Compound & Symmetry & Case & Functional & Remark & Average volume per atom [Å³/atom] & observed \\
\hline
BaCaAg2Si2 & Pmm2 & - & RPBE & doubtful: it relaxed to a cell whose proportions differ from the given one's by over 8% & 26.4 & - \\
MnLi$_2$Sn & Fm$\bar{3}$m, No. 225 & - & PET-OMat-S (machine-learned potential) & - & 16.7 & - \\
Cd$_6$S$_3$SeTe$_2$ & P3m1, No. 156 & (0001) biaxial strain, ε = +3% & PET-MAD-S 1.6 (machine-learned potential) & - & 29.9 & - \\
InSn & Cmme, No. 67 & at p = 1.5 GPa & DFT (PBE) & - & 27.0 & - \\
GeSi2N4 & P21/m & -3.6% biaxial strain in the (001) plane & GFN1-xTB (tight binding) & - & 11.3 & - \\
Sn$_3$Ge$_3$N$_8$ & Pm, No. 6 & - & PET-OMAD-S (machine-learned potential) & - & 14.2 & - \\
CdSn2GeO4 & Cm & at 3 GPa & rev-vdW-DF2 & - & 15.1 & - \\
Mn$_3$Co$_6$Ga$_2$Sn & P$\bar{3}$m1, No. 164 & -1.2% [0001] uniaxial strain & CHGNet 0.3.0 (machine-learned potential) & - & 12.2 & - \\
SnGe$_3$ & P3m1, No. 156 & - & rSCAN & - & 25.9 & - \\
antiperovskite MgCo$_3$C & - & - & DFT (LDA) & - & 10.1 & - \\
rock-salt TiC & Fm-3m & - & DFT (PBE) & - & 10.2 & volume = 10.13 Å³/atom (diffraction) \\
K$_2$Na$_3$Ag$_3$Se$_4$ & Cm, No. 8 & (001) biaxial strain, ε = +2% & DFT (PBE) & - & 29.7 & - \\
MgCd$_2$HgSe$_4$ & Pmm2, No. 25 & - & DFT (PBE) & - & 29.3 & - \\
ZrMoC$_2$ & P4/mmm, No. 123 & - & PET-OMAD-S (machine-learned potential) & - & 11.3 & - \\
LiCuSi & P$\bar{6}$2m, No. 189 & - & SevenNet-0 (machine-learned potential) & - & 13.8 & - \\
Gd$_6$Pt$_{13}$Ga$_4$ & Im$\bar{3}$m, No. 229 & - & PBE+U & - & 19.3 & - \\
MgCdZn$_8$O$_{10}$ & P3m1, No. 156 & -1% [1$\bar{1}$00] uniaxial strain & MACE-MPA-0 (machine-learned potential) & - & 12.8 & - \\
TiGeO$_4$ & Cmmm, No. 65 & (010) biaxial strain, ε = +1% & DFT (PBE) & - & 10.5 & - \\
InGa$_2$ScN$_4$ & P$\bar{4}$2m, No. 111 & - & DFT (LDA) & - & 12.8 & - \\
CdSnO2 & P4/mmm & - & PET-OMat-S (machine-learned potential) & - & 15.1 & - \\
V$_2$O$_5$ & Pmm2, No. 25 & - & PET-OMat-S (machine-learned potential) & - & 11.0 & V2O5 (Pmmn): volume = 12.91 Å³/atom (diffraction) \\
Pt$_2$GeSi & P4mm, No. 99 & - & DFT (PBE) & - & 15.8 & - \\
CuInTe$_2$ & R$\bar{3}$m, No. 166 & - & SevenNet-l3i5 (machine-learned potential) & - & 25.4 & CuInTe2 (I-42d): volume = 29.33 Å³/atom (diffraction) \\
Mg3Zn5O8 & Pm & -1% uniaxial strain along [001] & rigid-ion Morse (force field) & - & 11.8 & - \\
Rb$_5$LiS$_6$ & Amm2, No. 38 & - & SevenNet-0+D3(BJ) (machine-learned potential) & doubtful: it relaxed to a cell whose proportions differ from the given one's by over 8% & 30.3 & - \\
AlCu & P3m1 & - & MACE-MPA-0 (machine-learned potential) & - & 13.7 & AlCu (C2/m): volume = 14.03 Å³/atom (diffraction) \\
calcite-type GaBO$_3$ & - & (0001) biaxial strain, ε = +1% & MACE-MPA-0 (machine-learned potential) & - & 9.1 & unstrained GaBO3 (R-3c): volume = 8.53 Å³/atom (100 K, diffraction) \\
KYOS & Pmm2, No. 25 & - & DFT (PBE) & - & 27.2 & - \\
NbWSe4 & P-6m2 & +1.2% biaxial strain in the (0001) plane & rev-vdW-DF2 & - & 22.1 & - \\
CdHgSSe & P3m1, No. 156 & - & DFT (PBE) & - & 27.7 & - \\
PtInAl & F-43m & - & DFT (LDA) & - & 19.2 & - \\
L12 TiPt$_3$ & Pm$\bar{3}$m, No. 221 & - & DFT (r2SCAN) & - & 15.1 & volume = 14.80 Å³/atom (diffraction) \\